compound; space group; method; volume [Å³ per atom]; experiment
HgCN2; P21/c; optPBE-vdW; 16; volume 15.25 Å³/atom (diffraction)
orthorhombic NbNi2Al8; Immm, No. 71; r2SCAN+rVV10; 15; -